According to GGA-PBEsol, Mg3SeTe2 (P3m1) (+1% biaxial strain in the (0001) plane, other dimensions held) (remark: without LO-TO splitting) has an ω_max(Γ) of 294 cm-1.

According to PET-MAD-S 1.6 (machine-learned potential), NaAlSi (P4/nmm) (+1.5% uniaxial strain along [001], other dimensions held) (remark: without LO-TO splitting) has an ω_max(Γ) of 397 cm-1.

According to non-SCC DFTB (tight binding), w-boron nitride (P63mc) (-1% biaxial strain in the (10-10) plane) (remark: without LO-TO splitting) has an ω_max(Γ) of 985 cm-1. In experiments on unstrained BN (hexagonal, P63/mmc), the highest zone-centre phonon is 1370 cm⁻¹ (Lorentz oscillator parameters from literature infrared data).

According to vdW-DF-cx, HfZrSe4 (C2/m) (remark: without LO-TO splitting) has an ω_max(Γ) of 237 cm-1.